MACE-MPA-0 (machine-learned potential) run on VCu3 in Fm-3m, #225 finished: bulk modulus B0 = 136 GPa
r²SCAN run on V3Ni2 in I4/mmm, #139, ε_[001] = +2%, uniaxial finished: average transverse strain = -0.544 %
MS2 run on Nb2VMn3 in P4/mmm, #123 finished: average DOS within approximately ±0.4 eV of the Fermi level = 0.379 states/eV per atom
OFR2 run on SrMoF6 in C2/m, +1.5% biaxial strain in the (100) plane finished: theoretical band gap = 0.00 eV
Stillinger-Weber (force field) run on Zn8Se3Te5 in P3m1 (remark: without LO-TO splitting) finished: highest optical phonon frequency at Γ = 311 cm^-1
MACE-MPA-0 (machine-learned potential) run on TiAgAu in I4mm, #107 finished: volume = 17.2 Å³ per atom
r2SCAN+D3(BJ)-ATM run on Rb6OTe2 in Fm-3m finished: theoretical band gap = 1.89 eV
HSE run on YPd in Cmcm, #63, uniaxially strained by +2.4% along [010], zero transverse strain finished: lowest zone-center optical phonon frequency (negative if imaginary) = 88.70 cm^-1
GGA-PBEsol run on Sr2CoAuP2 in P-6m2, #187 finished: ΔEf = -0.77 eV atom⁻¹
GGA-PBEsol run on CuGa3Sb2Se2 in P-4m2, #115 (remark: without LO-TO splitting) finished: highest optical phonon frequency at Γ = 238 cm^-1
PET-OMAD-S (machine-learned potential) run on GaBP2 in P3m1, #156 finished: volume = 15.5 Å³ per atom
vdW-DF2 run on YbMn2Sb2 in P-3m1 finished: volume = 27.5 Å³ per atom; vs measured: volume 26.35 Å³/atom (diffraction)
BEEF-vdW run on SrHgCu2As2 in P-3m1, #164 finished: volume = 21.3 Å³ per atom
GGA-PBEsol run on TiCuGe in P-62m finished: bulk modulus B0 = 150 GPa
HSE run on Ga7NAs6 in R3 finished: theoretical band gap = 1.13 eV
rSCAN run on Pt3Cu in Cmmm finished: average DOS within approximately ±0.2 eV of the Fermi level = 0.790 states/eV per atom, average Fermi velocity = 5.221 10⁵ m/s
GGA-PBEsol run on Be2SSe in I-42d, #122, pressure: 16 GPa finished: static dielectric constant ε0 = 7.2
LDA run on GaAl7Sb8 in P3m1, #156 (remark: doubtful: it includes the strain energy of another functional's geometry) finished: ΔEf = -0.18 eV atom⁻¹
GGA-PBEsol run on Zr3Se2S in R32, #155 finished: ΔEf = -1.57 eV atom⁻¹
GGA-PBEsol run on Zn2AsBr in I-42d, #122 (remark: without LO-TO splitting) finished: highest optical phonon frequency at Γ = 295 cm^-1
LDA run on La2BiSb in P4/mmm, #123 finished: volume = 33.7 Å³ per atom
r²SCAN run on Na5LiO6 in Cm, #8 (remark: doubtful: the cell and its end members may not have kept one structure) finished: mixing energy relative to LiO and NaO in the C2/m structure = 10.98 meV atom⁻¹
r²SCAN run on cubic Hf3N4 in I-43d, #220, ε_[110] = +3%, uniaxial finished: elastic strain energy = 6.462 meV atom⁻¹, uniaxial tensile stress (negative in compression) = 5.436 GPa
PET-OMat-S (machine-learned potential) run on V3N in P6322 finished: volume = 11.5 Å³ per atom
r2SCAN+D3(BJ) run on Sb2Te3 in C2/m, #12 finished: volume = 32.8 Å³ per atom; vs measured: Sb2Te3 (R-3m): volume 31.97 Å³/atom (302 K, diffraction)
HSE run on K2CdBr2Cl2 in C2/m, -2.25% biaxial strain in the (001) plane (remark: without LO-TO splitting) finished: highest optical phonon frequency at Γ = 225 cm^-1
LDA run on CuNiCo4 in F-43m, #216 finished: average DOS within approximately ±0.2 eV of the Fermi level = 1.642 states/eV per atom, DOS spin polarization near EF = -69.74 %, maximum atom-resolved spin moment = 1.641 μ_B
LDA run on BSH in P21/m, #11 finished: volume = 12.2 Å³ per atom
PET-OMAD-S (machine-learned potential) run on Ga4PBi2Sb in R3m, #160 finished: Voigt–Reuss–Hill shear modulus = 21.87 GPa, VRH-averaged elastic modulus E = 56.96 GPa, C11 = 78.74 GPa, C12 = 33.77 GPa, C13 = 27.89 GPa, C33 = 95.33 GPa
r2SCAN+rVV10 run on NaAg3ZrS4 in P-43m, #215 finished: hole effective mass mh* harmonically averaged over directions = 0.747 m_e
HSE06+D3 run on BCl3 in P63/m, #176 finished: lowest zone-center optical phonon frequency (negative if imaginary) = 30.05 cm^-1
r2SCAN+D3(BJ) run on SrBi2HfO6 in R3, #146, pressure: 4 GPa finished: volume = 14.8 Å³ per atom